Compound, Space group, Theory, Remark, Result, measured
K3SrFeO3, Cmcm, r2SCAN, -, calculated smallest direct gap 1.25 eV, -
RuO(SeO3), C2/m, HSE06+D3, -, calculated smallest direct gap 2.27 eV; volumetric mass density 5.70 g/cc, -
CsTlF3, C2/m, HSE06, -, calculated smallest direct gap 3.96 eV, -
bromide of Millon's base (Hg2NBr), -, r²SCAN+rVV10, -, calculated smallest direct gap 1.63 eV, -
zircon-type YAsO4, I41/amd, PBE, -, calculated smallest direct gap 3.85 eV, -
Ho4ScO5Br5, P4/ncc, HSE06, 4f levels left out, calculated smallest direct gap 5.56 eV, -
TlS, Pnma, r2SCAN, -, calculated smallest direct gap 1.47 eV, "TlS (TlS II, α-NaFeO2 type, R-3m): optical gap = 1.0 eV (298 K, metastable high-pressure phase, measured at ambient pressure; approximate, ±0.1 eV, optical absorption)"
KLuHgF6, P-6, HSE06, -, calculated smallest direct gap 5.47 eV, -
Ca2MgSe3, I4/mmm, HSEsol, -, calculated smallest direct gap 3.04 eV; volumetric mass density 3.98 g/cc; energy above the lowest-energy combination of other phases 41 meV/atom, -
BaAs2, Pc, HSE06, -, calculated smallest direct gap 0.94 eV, -
Li3V2Si2O10, Cm, r²SCAN+U, -, calculated smallest direct gap 0.58 eV, -
Cs3Er2Sb3, Cmcm, HSE06, 4f levels left out, calculated smallest direct gap 1.23 eV, -
Eu2MgH6, P-3m1, HSE06, -, calculated smallest direct gap 2.16 eV, -
monoclinic LiVO3, C2/c, HSE06, -, calculated smallest direct gap 4.74 eV, "band gap = 3.1 eV (powder, 295 K, diffuse reflectance)"
Li7NbN4, I-42m, HSE06, -, calculated smallest direct gap 4.68 eV, -
BaBr2·2H2O, C2/c, HSE06, -, calculated smallest direct gap 5.72 eV, -